When Ga substituting for Zn in MgZn3Te4 (P-43m) (8.33% Ga) is calculated with HSE06, the calculated largest energy gap near the Fermi level is 1.281 eV, the calculated highest occupied to lowest unoccupied eigenvalue gap is 0.000 eV, the net magnetic moment of the simulation cell (spin only) is 1 μ_B and the highest spin moment of any atom is 0.180 μ_B. As measured, undoped MgZn3Te4 (alloy, F-43m) has a band gap of 2.4 eV (UV-vis-NIR transmittance).